Formula  Symmetry  Case  Theory  Remark  Result  experiment
trigonal Al2C3Ta  P-3m1  (10-10)-plane biaxial strain: +2%  WC  -  N(E) within ~0.2 eV of E_F 0.291 states/eV per atom  -
tetragonal Cu2MnPt  I4/mmm  +4.5% uniaxial strain parallel to [110]  r²SCAN  -  unit-cell edge length a 3.827 Å; c-axis length 7.333 Å; density 11.67 g/cm³; mean NN distance 2.648 Å; shortest Cu–neighbor distance in the first coordination shell 2.648 Å; largest Cu–ligand distance in the first coordination shell 2.763 Å  -
rhombohedral Cd4Se2SnTe3  R3m  -  r²SCAN  -  cell volume per atom 27 Å3/atom  -
Zr2NbSi2  P4/mbm  -  mBEEF  -  calculated band gap E_g 0.0 eV  -
tetragonal S2Si  P42/nmc  -  r2SCAN+D3(BJ)  -  cell volume per atom 21 Å3/atom  S2Si (I-42d): volume = 21.34 Å³/atom (diffraction)
Sc3Bi2S  C2/m  -  r²SCAN  -  calculated band gap E_g 0.0 eV  -
tetragonal Pb5S3Te2  I-4m2  -  LAK  doubtful: it includes the strain energy of another functional's geometry  ΔE_f -0.5 eV/atom  -
rhombohedral BaTiO3  R3m  +0.8% biaxial strain in the (0001) plane  rigid-ion Morse (force field)  doubtful  strain energy 1.874 meV per atom; average in-plane stress (σ_xx + σ_yy)/2 (tensile > 0) 2.901 GPa  -
GePb2Te3  P-3m1  -  PET-OMat-S (machine-learned potential)  -  cell volume per atom 32 Å3/atom  -
monoclinic AlAs2In3Sb2  C2  -  GGA-PBEsol  -  cell volume per atom 30 Å3/atom  -
triclinic BeGeNa2SSe3  P1  (001)-plane biaxial strain: -1.5%  r²SCAN  -  strain energy 2.860 meV per atom; average in-plane stress (σ_xx + σ_yy)/2 (tensile > 0) -1.215 GPa  -
orthorhombic HfMoSi  Ima2  -  r²SCAN  -  cell volume per atom 16 Å3/atom  -